Formula; Space group; System; Functional; Remark; Result; lab value
SiGe3N4; Pm; -; AFQMC; -; cohesive energy 4.794 eV/atom; -
Sc2MnAgC; P4/mmm; +1% uniaxial strain along [001]; hybrid DFT (HSE06); -; calculated band gap 0.00 eV; -
Al3Sr2; Fdd2; -; hybrid DFT (HSE06); -; formation energy -0.21 eV/atom; -
MoW2Zr2Ta; Amm2; -; hybrid DFT (HSE06); -; formation energy 0.14 eV/atom; -
InAu2Y2; Cmmm; -; hybrid DFT (HSE06); -; bulk modulus 75 GPa; -
ZnHfO3; R-3; -; DFT (r2SCAN); doubtful: two programs disagree under PBEsol; lattice constant c 14.04 Å; -
SrInS2Cl; C2/m; -; DFT (PBEsol); -; calculated smallest direct gap 1.822 eV; -
In2CCl2; P-3m1; -; DFT (r2SCAN); -; "density 5.122 g/cm³; mean distance to the nearest neighbour 2.507 Å; lattice constant a 3.553 Å; lattice constant c 9.269 Å; mean distance from the Cl site to its 7 nearest neighbours 3.188 Å"; -
SnPdNi2; Cmcm; -; MACE-MPA-0 (machine-learned potential); -; volume 14.1 Å³/atom; -
MgYSn2; I4/mmm; -; DFT (PBEsol); -; "density of states within about 0.2 eV of the Fermi level 0.420 states/eV per atom; mean Fermi velocity 6.383 10⁵ m/s; shear modulus (Hill average) 34.73 GPa; Young's modulus (Hill average) 87.54 GPa; elastic constant C11 87.66 GPa; elastic constant C12 45.08 GPa"; -
Sn2Si3C4Ge; R3m; at p = 6 GPa; DFT (LDA); -; density of states within about 0.2 eV of the Fermi level 0.119 states/eV per atom; -
ZrSc2Se4; Cmmm; -; MS1; -; volume 22.9 Å³/atom; -
Hf2SiO; P63/mmc; -; PET-OMat-S (machine-learned potential); -; lowest optical phonon at the zone centre (negative if imaginary) 58.02 cm⁻¹; -
W2MoZr3Si3; Amm2; -; DFT (PBEsol); doubtful; resistivity at 300 K 124.7 μΩ cm; -
Tl2HSCl; P4mm; -; r2SCAN+SOC; -; formation energy -0.56 eV/atom; -
LaSi2NbO8; I-4; -; DFT (PBEsol); -; volume 10.6 Å³/atom; -
NbInSn; Cmcm; -; DFT (r2SCAN); -; volume 20.8 Å³/atom; -
MoTiRu2Si4; Pm; -; hybrid DFT (HSE06); -; density of states within about 0.2 eV of the Fermi level 0.206 states/eV per atom; -
Mo4TiNb; P3m1; -; DFT (PBEsol); doubtful: the average over energy may be far from the value at the Fermi level itself, and can even change the other way; density of states within about 0.2 eV of the Fermi level 0.701 states/eV per atom; -
InBNP; P3m1; -; hybrid DFT (HSE06); -; "lattice constant a 3.348 Å; lattice constant c 5.664 Å; density 5.151 g/cm³; mean distance to the nearest neighbour 1.816 Å; shortest distance from B to its first shell of neighbours 1.534 Å; longest distance from B to its first shell of neighbours 1.534 Å"; -
MoTiSi2C4; P3m1; at p = 4 GPa; DFT (r2SCAN); -; "lattice constant a 3.144 Å; lattice constant c 10.72 Å; density 4.488 g/cm³; mean distance to the nearest neighbour 1.915 Å; shortest distance from Ti to its first shell of neighbours 1.958 Å; longest distance from Ti to its first shell of neighbours 2.117 Å"; -
Cs4Br2IClF4; Amm2; -; hybrid DFT (HSE06); -; volume 32.8 Å³/atom; -
MoTa2N3; R32; +2% [0001] uniaxial strain; r2SCAN+SOC; -; "density of states within about 0.2 eV of the Fermi level 0.378 states/eV per atom; energy relative to the unstrained cell 8.924 meV/atom; uniaxial stress, positive in tension 13.62 GPa"; -
CuNi; Pmmn; -; AM05; -; calculated band gap 0.00 eV; -
ordered HgSe0.8Te0.2; R3m; +2.4% [0001] uniaxial strain; DFT (PBEsol); -; calculated band gap 0.00 eV; -
Rb2MoCl4Br2; I4/mmm; -; DFT (PBEsol); -; formation energy -1.41 eV/atom; -
AgK4RbO2Te; P4/mmm; -; DFT (PBEsol); -; calculated band gap 1.58 eV; -
RuWVTa; P4mm; -3% [110] uniaxial strain; PET-MAD-S 1.6 (machine-learned potential); -; "energy relative to the unstrained cell 10.75 meV/atom; uniaxial stress, positive in tension -7.535 GPa"; -
B1 aluminum nitride; -; +3.6% shear deformation between [110] and [001]; DFT (r2SCAN); -; "mean distance to the nearest neighbour 2.017 Å; shortest distance from N to its first shell of neighbours 2.017 Å; longest distance from N to its first shell of neighbours 2.017 Å"; -
Cu4NiIr; P4/mmm; -; SevenNet-l3i5 (machine-learned potential); -; lowest optical phonon at the zone centre (negative if imaginary) 62.62 cm⁻¹; -
pyrite-type lead dioxide; Pa-3; -; HISS+SOC; -; volume 12.2 Å³/atom; PbO2 (P42/mnm): volume 13.87 Å³/atom (diffraction)
GaAlNa2Se4; I-42m; -; DFT (r2SCAN); -; static dielectric constant 13.1; -